Computed values

Crystal & Symmetry & Case & Functional & Remark & Result & experiment \\
\hline
cubic bismuth orthosilicate & I-43d, no. 220 & point defect Ag_Si, 1 in 6 & PBEsol & - & energy of substitution 10.91 eV & - \\
In7P4As3 & Cm & neutral As-on-In antisite (site 4 of 7), 42-atom cell, from the pure elements & HSE06 & doubtful: it includes the strain energy of another functional's geometry & E_form 2.21 eV & - \\
tetragonal MoPt9In2 & P4/mmm, no. 123 & point defect V_Pt^{0} (site 3 of 4), 24-atom cell, from the pure elements & r²SCAN & - & E_form 1.10 eV & - \\
HfZrNb2S8 & C2/m & neutral Zr-on-Nb antisite, 24-atom cell, from the pure elements & r2SCAN+D3(BJ) & - & E_form -1.82 eV & - \\
monoclinic molybdenum(V) fluoride & C2/c, no. 15 & - & rVV10 & - & largest atomic spin magnetic moment 0.578 μB & - \\
Zn4Al & - & (10-11) film, about 10 Å thick ({733} on the underlying cubic axes), with Cd for the outermost Zn & PBEsol & - & mean nearest-neighbour distance 2.635 Å; thickness between the outermost atoms 10.33 Å; shortest interatomic distance between a substituted site and the remainder of the film 2.794 Å & - \\
monoclinic Ga6NP2As3 & C2, no. 5 & point defect Ga_As^{0} (site 1 of 3), 36-atom cell & HSE06 & - & calculated E_gap (HOMO-LUMO) 0.000 eV & - \\
Ni3In & I4/mmm & (100) surface, 5.7 Å film & vdW-DF-C09 & - & calculated energy gap 0.00 eV & bulk Ni3In (P63/mmc): band gap = 0 eV (a metal, no gap) \\
rhombohedral Hf2Al2Si2C5 & R3m, no. 160 & point defect Si_Al^{0} (3-fold site), 44-atom cell, from the pure elements & OFR2 & doubtful: it includes the strain energy of another functional's geometry & E_form 1.58 eV & - \\
monoclinic La3Pd5Si & C2/m, no. 12 & point defect Ag_Pd (12-fold site), 1 in 20 & MACE-MPA-0 (machine-learned potential) & - & energy of substitution 1.07 eV & - \\
monoclinic K2Ag2ZrTe4 & C2, no. 5 & - & vdW-DF2 & - & calculated largest energy gap near the Fermi level 1.309 eV; calculated E_gap (HOMO-LUMO) 1.309 eV & - \\
monoclinic double perovskite Sr2ScNbO6 (0 1 0) surface & - & 8.5 Å film & HSE03 & - & calculated energy gap 4.18 eV & - \\
tetragonal AgAl3P2Te2 & P-4m2, no. 115 & - & HSE06 & - & volume per atom 25.2 Å3/atom & - \\
monoclinic HfTiNi2 (0 1 0) surface & P21/m, no. 11 & 9.9 Å film & r²SCAN & - & near-Fermi-level density of states (DOS, window half-width ≈ 0.2 eV) 0.828 states/eV per atom & - \\
TiRu5Al4 & P4/mmm & - & PET-OMAD-S (machine-learned potential) & - & K_0 205 GPa & - \\
Cu2SiS3 & Fdd2 & I substituting for S (site 3 of 3), 1 in 12 & r2SCAN+D3(BJ)-ATM & - & net μ_spin per cell 1 μB; largest atomic spin magnetic moment 0.160 μB & - \\
tetragonal IrPtNi3Al5 (1 1 0) surface & P4mm, no. 99 & 6.2 Å film & r²SCAN & - & surface energy γ 1.71 J/m^2 & - \\
tetragonal Pd9Ag2Sn & P4/mmm, no. 123 & point defect Sn_Ag^{0}, 24-atom cell & PBEsol & - & near-Fermi-level density of states (DOS, window half-width ≈ 0.4 eV) 0.811 states/eV per atom & - \\
tetragonal La4Ag3Sn (1 0 0) surface & I4/mmm, no. 139 & 10.8 Å film & PET-OMat-S (machine-learned potential) & - & surface energy γ 0.61 J/m^2 & - \\
CuAu-ordered CuInS2 & P-4m2 & Fe substituting for Cu, 1 in 8 & B1WC & doubtful: the moment doesn't fit the electron count, so bands are partly filled on this k-mesh & calculated largest energy gap near the Fermi level 0.322 eV; calculated E_gap (HOMO-LUMO) 0.000 eV; net μ_spin per cell 3.25 μB; largest atomic spin magnetic moment 2.923 μB & undoped CuInS2 (chalcopyrite, I-42d): band gap = 1.5 eV (298 K) \\
monoclinic Ge5Se2Te3 & Cm, no. 8 & point defect V_Ge^{0} (site 4 of 5), 30-atom cell, from the pure elements & HSE06 & doubtful: it includes the strain energy of another functional's geometry & E_form 0.72 eV & - \\
V5Pd & C2/m & (100) surface, 13.3 Å film & PBEsol & - & surface energy γ 3.24 J/m^2 & - \\
monoclinic LaAg6Al6 & C2/m, no. 12 & point defect B_i^{0}, 26-atom cell, from the pure elements & PBEsol & - & E_form 1.50 eV & - \\
tetragonal Cd4ZnS4Te & I-4m2, no. 119 & point defect Br_S (next to 4 Cd), 1 in 12 & r²SCAN & - & energy of substitution 1.10 eV & - \\
orthorhombic SrCaAuAl & Amm2, no. 38 & point defect Al_Sr^{0}, 24-atom cell, from the pure elements & HSE06 & doubtful: it includes the strain energy of another functional's geometry & E_form 0.53 eV & - \\
trigonal Ni2AgAl3 (11-20) surface & P3m1, no. 156 & 5.6 Å film & PET-OMat-S (machine-learned potential) & - & surface energy γ 1.24 J/m^2 & - \\
rhombohedral Cd4ZnSe5 (11-20) surface & R3m, no. 160 & 6.3 Å film & PBEsol & - & electron affinity (EA) 4.11 eV & - \\
monoclinic Sn2SiGe2 (0 1 0) surface & C2/m, no. 12 & 5.7 Å film & PBEsol & - & surface energy γ 0.61 J/m^2 & - \\
tetragonal Nb3Mo9Al4 & P-4m2, no. 115 & - & vdW-DF2 & - & near-Fermi-level density of states (DOS, window half-width ≈ 0.4 eV) 0.590 states/eV per atom & - \\
tetragonal Y3Ru2Zn & P4/mmm, no. 123 & - & r²SCAN & - & volume per atom 20.7 Å3/atom & - \\
orthorhombic Cd2HgS2Te & Imm2, no. 44 & point defect S_Te^{0}, 30-atom cell & DD-PBE0 & - & calculated largest energy gap near the Fermi level 0.890 eV; calculated E_gap (HOMO-LUMO) 0.890 eV & - \\
orthorhombic Y2Co3ZnGe4 & C222, no. 21 & point defect Sc_Y, 1 in 6 & r²SCAN & - & cell length a 5.714 Å; b 5.711 Å; unit-cell parameter c 9.871 Å; average bond length at the dopant site (17 nearest neighbors) 3.137 Å; change in cell volume per atom -0.995 % & - \\